First-principles data

[OFR2] TiNiGe (space group P-6m2), on the lattice of TiIrGe (remark: doubtful): largest spin moment on one atom = 0.001 μB
[HSE06+D3(BJ)] C10H2CuF12O4 (space group P-1), at 1 GPa: largest spin moment on one atom = 0.719 μB
[mBJ] NaMoTl2F6 (space group Fm-3m): largest spin moment on one atom = 2.624 μB
[HSE06+D3(BJ)] SnVS4 (space group P-3m1): largest spin moment on one atom = 1.116 μB
[DFT-LDA] Fe (space group Fm-3m), ε_[111] = +1.5%, uniaxial (remark: doubtful): largest spin moment on one atom = 0.000 μB [measured: unstrained Fe (γ (fcc), Fm-3m): ordered moment 0.7 μB (for Fe, approximate, metastable γ-Fe at low temperature)]
[SCAN+rVV10] GdTaO4 (space group P2/c): largest spin moment on one atom = 6.830 μB
[LDA+U] Sr2CoN2O8 (space group C2/m), at a pressure of 8 GPa: largest spin moment on one atom = 2.538 μB
[DFT-LDA] Sr2FeO4 (space group I4/mmm), moments aligned ↑↑↓↓: largest spin moment on one atom = 2.609 μB [measured: Sr2FeO4 (I4/mmm): ordered moment 3.5 μB (for Fe, the largest in a cycloid that falls to 1.9 μB, at 1.8 K, by neutron diffraction, on a powder)]
[HSE] wurtzite-stannite Cu2MnSiSe4: largest spin moment on one atom = 4.439 μB
[LDA (VWN)] RbCeS2 (space group R-3m): largest spin moment on one atom = 0.917 μB
[rVV10] C14H24N2NiO15P4 (space group C2/c), at 2 GPa: largest spin moment on one atom = 1.587 μB
[r²SCAN] PdFeCl4 (space group I-4), spins up-up-down-down: largest spin moment on one atom = 3.514 μB, energy relative to the parallel start = 36.41 meV per Fe atom
[PBE0] Ba2LaRuO6 (space group R-3), ε_[0001] = +3%, uniaxial: largest spin moment on one atom = 1.681 μB [measured: unstrained Ba2LaRuO6 (P-1): ordered moment 1.96 μB (powder, for Ru, neutron diffraction)]
[r2SCAN+rVV10] H4CuO2F2 (space group C2/m): largest spin moment on one atom = 0.764 μB, median energy of the optical transitions = 13.44 eV [measured: ordered moment 0.8 μB (for Cu, neutron diffraction)]
[N12] BaMoPO6 (space group P312): largest spin moment on one atom = 0.770 μB
[DFT-LDA] MnZnS2 (space group P3m1), FM state: largest spin moment on one atom = 4.152 μB